{"compound": "ordered HfS1.5Se0.5", "space_group": "Pm", "method": "revTPSS", "computed direct band gap [eV]": 1.027}
{"compound": "C4H4As8", "space_group": "P2_1/c", "method": "DD-RSH-CAM", "remark": "doubtful", "computed direct band gap [eV]": 0.938}
{"compound": "C5H14ClN3", "space_group": "P2_1/c", "method": "DSH", "computed direct band gap [eV]": 8.346}
{"compound": "Sc2GaAlN4", "space_group": "I-4", "system": "-1.5% uniaxial strain along [110]", "method": "HSE06 hybrid DFT", "computed direct band gap [eV]": 4.100}
{"compound": "C5Cl3MnO5Sn", "space_group": "P21/c", "system": "-2% biaxial strain in the (001) plane", "method": "r2SCAN+rVV10", "computed direct band gap [eV]": 3.873}
{"compound": "CdGa4O7", "space_group": "C2/c", "method": "DFT-LDA", "computed direct band gap [eV]": 1.903}
{"compound": "SiH8", "space_group": "I-4m2", "system": "at 0.5 gigapascals", "method": "HSE06+D3", "computed direct band gap [eV]": 8.586, "m_h* (harmonic average over directions) [m₀]": 2.805}
{"compound": "SiC", "space_group": "P3m1", "system": "+1% equibiaxial strain in (11-20)", "method": "GW (G₀W₀@r2SCAN)", "computed direct band gap [eV]": 3.982, "experiment": "unstrained SiC (3C, F-43m): smallest direct gap 6.0 eV (298 K)"}
{"compound": "Ir2SbAsS2", "space_group": "P2_1", "system": "shear strain of +2.25% between the [100] and [010] directions", "method": "DFT (PBEsol)", "computed direct band gap [eV]": 1.485}
{"compound": "Li2AgAsI6", "space_group": "R-3", "system": "at 6 gigapascals", "method": "GLLB-SC", "computed direct band gap [eV]": 3.025}
{"compound": "C12H12N2Te2", "space_group": "P-1", "system": "at 3 gigapascals", "method": "B3PW91", "computed direct band gap [eV]": 2.407}
{"compound": "Hf4ZrSe10", "system": "sheet", "method": "HSE06 hybrid DFT", "computed direct band gap [eV]": 2.038}
{"compound": "CaZrSe3", "space_group": "Pnma", "method": "HSE03", "computed direct band gap [eV]": 0.843}
{"compound": "LuHI2", "space_group": "P6_3/mmc", "system": "+0.8% [11-20] uniaxial strain", "method": "HSE06+D3", "computed direct band gap [eV]": 4.077, "strain energy per atom [meV atom⁻¹]": 0.387}
{"compound": "C10H24As2O4", "space_group": "C2/m", "method": "RS-DDH", "computed direct band gap [eV]": 6.684}
{"compound": "C52H32N6", "space_group": "P-1", "system": "at 0.5 GPa", "method": "optPBE-vdW", "computed direct band gap [eV]": 1.445}
{"compound": "Ca3V2O8", "space_group": "C2/m", "system": "-2.25% strain along [010], no Poisson relaxation", "method": "r2SCAN+rVV10", "computed direct band gap [eV]": 4.034, "experiment": "unstrained Ca3V2O8 (R3c): optical gap 3.55 eV (powder, UV-vis diffuse reflectance onset)"}
{"compound": "C16H4Cl4N4", "space_group": "P-1", "system": "-0.5% equibiaxial strain in (001)", "method": "HSE06+D3(BJ)", "computed direct band gap [eV]": 2.349, "strain energy per atom [meV atom⁻¹]": 0.014, "direction-averaged in-plane stress σ_ip (positive for tension) [GPa]": -0.056}
{"compound": "o-SiP", "method": "r2SCAN+rVV10", "computed direct band gap [eV]": 1.509, "experiment": "band gap 1.71 eV"}
{"compound": "HfPtS3Te", "space_group": "P3m1", "system": "same cell size and shape as HfSnS3Te", "method": "r2SCAN+rVV10", "computed direct band gap [eV]": 1.252}
{"compound": "InGaMgO4", "space_group": "R3m", "system": "-0.8% equibiaxial strain in (0001)", "method": "DFT-LDA", "computed direct band gap [eV]": 2.452}
{"compound": "Ti3Pt4Bi4", "space_group": "I-42m", "system": "+2% equibiaxial strain in (100)", "method": "WC", "computed direct band gap [eV]": 0.745}
{"compound": "Ca2Zr2S3O3", "space_group": "Fmm2", "method": "r2SCAN meta-GGA", "computed direct band gap [eV]": 1.778}
{"compound": "C24H16S2", "space_group": "P21/c", "system": "at 0.5 GPa", "method": "DD-r2SCANH", "computed direct band gap [eV]": 3.313}